First-principles data

## rutile FeF₂ [P4₂/mnm]
r2SCAN0 results
calculated minimum direct energy gap: 4.935 eV
largest local magnetic moment (spin contribution): 3.754 μ_B
expt.: ordered moment 4.05 μB (rutile, powder, for Fe, neutron diffraction)

## Li2TaNbO6 [R-3]
MS2 results
electron effective mass: 0.61 m₀

## AlB7As8 [Imm2]
LDA results
calculated energy gap: 0.0 eV

## MgMn₂O₄ [I4₁/a]
PBEsol results
remark: not the ground state
atomic volume: 11 Å3/atom
expt.: MgMn2O4 (I41/amd): volume 10.88 Å³/atom (diffraction)

## GaSc₃AlN₅ [Cm]
vdW-DF results
atomic volume: 11 Å3/atom

## La4CuAlO8 [C2/m], +1.2% biaxial strain in the (010) plane
PBEsol results
length of lattice vector a: 12.64 Å
lattice parameter b: 5.289 Å
cell parameter along the c axis: 5.669 Å
mass density: 6.784 g cm⁻³
mean nearest-neighbour (NN) spacing: 2.098 Å
shortest Al nearest-neighbour distance: 1.833 Å

## ZnSnO3 [R32]
PBEsol results
remark: without LO-TO splitting
highest-frequency Γ mode without LO–TO splitting: 642 cm^-1

## MgZr₂O₅ [Cmcm], (001) in-plane biaxial strain of -1.5%
PBEsol results
electron effective mass: 1.30 m₀

## CuVSSe [Pmm2]
PBEsol results
atomic volume: 19 Å3/atom

## GeIn₂Te₄, free-standing 2D crystal, -1.5% in-plane biaxial strain
r2SCAN results
mean nearest-neighbour (NN) spacing: 2.896 Å
thickness t measured between outermost atomic centres: 10.50 Å
shortest In nearest-neighbour distance: 2.852 Å
d_max from In to its first coordination shell: 3.167 Å

## Al₃GaS₆ [R3], ε = +2.25% along [0001], all other strain components zero
SCAN results
calculated minimum direct energy gap: 2.303 eV

## C15 CaNi₂ [Fd3̄m]
PET-OMat-S (machine-learned potential) results
VRH shear modulus G: 42.58 GPa
polycrystalline Young's modulus (Hill): 110.7 GPa
C11: 138.0 GPa
C12: 68.83 GPa
C44: 48.94 GPa
Poisson's ratio (Hill): 0.299

## Ta₂O₅ [Cmmm], uniaxial strain ε = +2% along [010]
PBE results
E_strain: 4.226 meV per atom
uniaxial stress (tension positive): 4.725 GPa

## NbMoS₄, free-standing 2D crystal
r2SCAN results
density of states within about 0.2 eV of the Fermi energy: 0.430 states/eV per atom

## BaSb₂ [P6/mmm]
PBE results
atomic volume: 37 Å3/atom
expt.: BaSb2 (P21/m): volume 34.73 Å³/atom (293 K, diffraction)

## pyrite-type RuS₂ [Pa3̄], uniaxial strain ε = -1.5% along [111]
HSE06@PBE results
calculated minimum direct energy gap: 2.002 eV
expt.: unstrained RuS2 (Pa-3): smallest direct gap 1.85 eV

## LaLuGa2O6 [P4/mmm]
PBEsol results
remark: doubtful
direction-averaged hole mass m_h (harmonic mean): 1.465 m₀

## cubic K₂SiF₆ [Fm3̄m], uniaxial strain ε = -0.8% along [001]
BLYP results
atomic volume: 15 Å3/atom
expt.: unstrained K2SiF6 (Fm-3m): volume 14.95 Å³/atom (298 K, diffraction)

## CdIn2Se4 [Fmm2]
PBEsol results
atomic volume: 28 Å3/atom

## rock-salt TiN [Fm3̄m], uniaxial strain ε = +1.5% along [111]
PET-OMAD-S (machine-learned potential) results
atomic volume: 9 Å3/atom
expt.: unstrained TiN (Fm-3m): volume 9.51 Å³/atom (diffraction)

## 10H-SiC [P3m1]
optB88-vdW results
calculated minimum direct energy gap: 3.272 eV
expt.: SiC (3C, F-43m): smallest direct gap 6.0 eV (298 K)

## GeSi₆C₇ [R3m], at the lattice parameters of SnSi₆C₇
GFN1-xTB (tight binding) results
calculated energy gap: 2.3 eV

## NaAgCl2 [P-3m1], -0.75% biaxial strain in the (0001) plane
GLLB-SC results
direction-averaged hole mass m_h (harmonic mean): 1.386 m₀

## HfZrTi₂O₈ [C222], (001) in-plane biaxial strain of +4.5%
PBE results
d_max from Ti to its first coordination shell: 2.034 Å
(001) out-of-plane strain: -5.219 %